Formula  Space group  Case  experiment  Method  Remark  Result
Ga2SeS  P3m1  -  -  HSE06@PBE  -  theoretical electronic band gap 1.95 eV
Ni2GeSi  Pmc21  -  -  PET-OMat-S (machine-learned potential)  -  enthalpy of formation -0.36 eV per atom
WMoSe2Te2  P3m1  I substituting for Se (next to 3 W), 1 in 8  -  PBE+D3(BJ)  -  lattice constant a 3.393 Å; c lattice constant 13.31 Å; avg. dopant–NN distance (3 neighbors) 2.748 Å; change in cell volume per atom 1.185 %
LiInO  P4/mmm  fluorine substitutional on oxygen, substitution level 1/8  -  SevenNet-0 (machine-learned potential)  -  energy of substitution -1.62 eV
(100)-oriented ordered Mg<sub>0.5</sub>Zn<sub>0.5</sub>F<sub>2</sub> surface  P-42<sub>1</sub>m  film thickness 9.5 Å  -  hybrid DFT (HSE06)  -  theoretical smallest direct gap 6.835 eV
MoNbSe<sub>3</sub>Te  P3m1  iron substitutional on niobium, substitution level 1/4  -  rev-vdW-DF2  -  density of electronic states g(E) within roughly 0.4 eV on either side of the Fermi level 0.285 states/eV per atom
ordered In<sub>0.25</sub>Ga<sub>0.25</sub>Al<sub>0.5</sub>Sb  Cm  -  -  MACE-MPA-0 (machine-learned potential)  -  volume per atom 31.3 Å³ per atom
(010)-oriented SnHfO<sub>4</sub> surface  Cmmm  film thickness 6.8 Å  -  DFT (PBE)  -  conduction band minimum below the vacuum level 5.05 eV
Nb4AlTe8  F-43m  (001) surface, 11.2 Å film  -  revPBE  -  density of electronic states g(E) within roughly 0.2 eV on either side of the Fermi level 0.478 states/eV per atom
alpha-Ge<sub>3</sub>N<sub>4</sub>  -  neutral germanium-site vacancy (site 1 of 2), simulation box of 28 atoms  -  revPBE  doubtful: the moment doesn't fit the electron count, so bands are partly filled on this k-mesh  M<sub>tot</sub> per cell 3.638 μB; largest local magnetic moment (spin contribution) 0.874 μB
CdCl<sub>2</sub>  R-3m  freestanding sheet, N = 2 layers  bulk CdCl2 (R-3m): band gap 6.4 eV (single crystal, near-normal-incidence reflectance)  PBE0@PBE  -  theoretical electronic band gap 5.81 eV
MnTe<sub>2</sub>  Pa-3  -  ordered moment 4.28 μB (for Mn, at 4 K)  DFT (r2SCAN)  not the ground state  density of electronic states g(E) within roughly 0.4 eV on either side of the Fermi level 0.573 states/eV per atom; spin polarisation in the vicinity of the Fermi level -20.58 %; largest local magnetic moment (spin contribution) 3.261 μB
HgCuBa<sub>2</sub>S<sub>4</sub>  P4/mmm  selenium substitutional on sulfur (5-fold site), substitution level 1/16  -  DFT (r2SCAN)  -  energy of substitution 0.05 eV
AlIn2GaTe4  I222  -  -  HSE03  doubtful: it includes the strain energy of another functional's geometry  ΔH<sub>mix</sub> relative to In<sub>3</sub>GaTe<sub>4</sub> (I-42m) and Al<sub>3</sub>GaTe<sub>4</sub> (I-42m) 69.52 meV atom⁻¹
Al<sub>2</sub>GaN<sub>3</sub>  P2  carbon substitutional on nitrogen (next to 2 Al and 2 Ga), substitution level 1/12  -  DFT (r2SCAN)  -  energy of substitution 4.38 eV
(110)-oriented monoclinic NaOH surface  -  film thickness 9.4 Å  -  DFT (PBEsol)  -  ionization potential 4.30 eV
(111)-oriented AlSc<sub>3</sub> surface  Pm-3m  film thickness 5.1 Å  -  DFT (PBEsol)  -  surface energy γ 1.38 J m⁻²
ordered Cs<sub>0.5</sub>K<sub>0.5</sub>F  P4/mmm  -  -  PET-MAD-S 1.6+D3(BJ) (machine-learned potential)  -  volume per atom 23.2 Å³ per atom
(110)-oriented AlRu<sub>2</sub>Ta surface  P4/mmm  film thickness 6.5 Å  -  DFT (r2SCAN)  -  E<sub>vac</sub> − E<sub>F</sub> 4.72 eV
(11-20)-oriented Ni<sub>4</sub>Co<sub>2</sub>Fe surface  R-3m  film thickness 6.1 Å  -  MACE-MPA-0 (machine-learned potential)  -  surface energy γ 2.58 J m⁻²
WRuIr2O8  Cmmm  neutral W-on-Ir antisite, 24-atom cell  -  DFT (PBE)  -  mean outward displacement of first-shell atoms from the defect site -0.045 Å; maximum host-atom displacement 0.116 Å
Cr3Si-type PtNb<sub>3</sub>  -  neutral niobium-site vacancy, Nb-rich environment, 32 atoms per supercell  -  SevenNet-0 (machine-learned potential)  -  E<sub>form</sub> 2.12 eV
stishovite (SiO2)  P42/mnm  (110) surface, 9.0 Å film  bulk SiO2 (P42/mnm): optical gap 8.75 eV (single crystal, 290 K, optical absorption threshold)  hybrid DFT (HSE06)  -  theoretical electronic band gap 5.23 eV
FeBi<sub>2</sub>LaO<sub>6</sub>  R3  magnesium substitutional on bismuth (6-fold site), substitution level 1/8  -  PBE0  -  M<sub>tot</sub> per cell 19 μB; largest local magnetic moment (spin contribution) 4.185 μB
Ga2AlAs2Sb  I-4m2  -  -  PET-OMat-S+D3(BJ) (machine-learned potential)  -  enthalpy of formation -0.24 eV per atom
alpha-Ti  -  -  volume 17.64 Å³/atom (diffraction)  DFT (PBE)  -  volume per atom 17.3 Å³ per atom
ordered Sn<sub>0.25</sub>Ge<sub>0.5</sub>Si<sub>0.25</sub>O<sub>2</sub>  Cmm2  -  -  SevenNet-l3i5 (machine-learned potential)  -  enthalpy of formation -1.80 eV per atom
NaBiS2  R-3m  (11-20) surface, 8.0 Å film  -  DFT-LDA  -  conduction band minimum below the vacuum level 3.20 eV
ZrTi3N4  Cmmm  Mo substituting for Zr, 1 in 4  -  DFT (PBE)  -  density of electronic states g(E) within roughly 0.4 eV on either side of the Fermi level 0.414 states/eV per atom
SnCu<sub>2</sub>MgSe<sub>4</sub>  C2/m  -  -  DFT (PBE)  -  volume per atom 21.1 Å³ per atom
Nb<sub>2</sub>TaCN<sub>2</sub>  P3m1  chlorine substitutional on carbon, substitution level 1/4  -  DFT (PBE)  doubtful  density of electronic states g(E) within roughly 0.4 eV on either side of the Fermi level 0.200 states/eV per atom
(100)-oriented WGe<sub>2</sub> surface  I4/mmm  film thickness 5.0 Å  -  DFT (PBE)  -  E<sub>vac</sub> − E<sub>F</sub> 4.69 eV